## B2 NiAl (Pm-3m), (211) surface, no spin
r²SCAN results
work function: 4.68 eV
observed: NiAl (Pm-3m): work function = 4.8 eV (single crystal, (110) face)

## W$_{3}$B (01$\bar{1}$2) (R$\bar{3}$c, No. 167)
r²SCAN results
work function: 4.04 eV

## CoMn$_{4}$FeN$_{4}$ (100) (Cmmm, No. 65)
r²SCAN results
work function: 3.59 eV

## Fe$_{3}$Ni (0001) (P6$_{3}$/mmc, No. 194)
r²SCAN results
work function: 5.02 eV

## Mn$_{2}$TiAl (210) (Fm$\bar{3}$m, No. 225)
r²SCAN results
work function: 3.87 eV

## CuCr4VS8 (P3m1), (11-20) surface
r²SCAN results
work function: 5.37 eV

## Ca$_{6}$CoPd$_{8}$Si$_{3}$ (20$\bar{1}$) (C2/m, No. 12), NM calculation
GGA-PBEsol results
work function: 2.73 eV

## BaCdInBi2 (I-4m2), (001) surface
r2SCAN+rVV10 results
work function: 2.03 eV

## Er$_{3}$Ni$_{4}$Ge$_{4}$ (121) (Immm, No. 71), NM calculation
r²SCAN results
work function: 3.92 eV

## Hf$_{5}$TiN$_{5}$ (010) (C2/m, No. 12)
r²SCAN results
work function: 2.87 eV

## NiPd2 (P-3m1), (0001) surface
r²SCAN results
work function: 4.62 eV

## Co$_{3}$Se$_{4}$ (20$\bar{1}$) (C2/m, No. 12)
GGA-PBEsol results
work function: 4.85 eV

## Ta13Ir12Cu2 (I4/mmm), (001) surface
r²SCAN results
work function: 3.95 eV

## Sm$_{2}$CrNiSi$_{4}$ (101) (Pmmn, No. 59)
r²SCAN results
work function: 3.00 eV

## PtGaAl (01$\bar{1}$2) (R$\bar{3}$m, No. 166)
r²SCAN results
work function: 4.24 eV

## Zr3O (P6222), (10-13) surface
r²SCAN results
work function: 3.53 eV

## FeTe2 (Pa-3), (210) surface
r2SCAN+rVV10 results
work function: 5.02 eV

## Zr$_{4}$O (221) (Cmce, No. 64)
r²SCAN results
work function: 3.64 eV

## Ti2VGa (Cmcm), (010) surface
r²SCAN results
work function: 4.65 eV

## VRu3Si2 (P4/nmm), (100) surface
r²SCAN results
work function: 4.68 eV

## lautite (CuAsS), (011) facet
r²SCAN results
work function: 5.08 eV

## VFe$_{2}$B$_{4}$ (121) (Immm, No. 71)
r²SCAN results
work function: 4.81 eV

## V$_{4}$Rh (310) (C2/m, No. 12)
r²SCAN results
work function: 4.23 eV

## Ti$_{2}$CrCoAs$_{2}$ (20$\bar{1}$) (P2$_{1}$/m, No. 11)
r2SCAN+rVV10 results
work function: 3.69 eV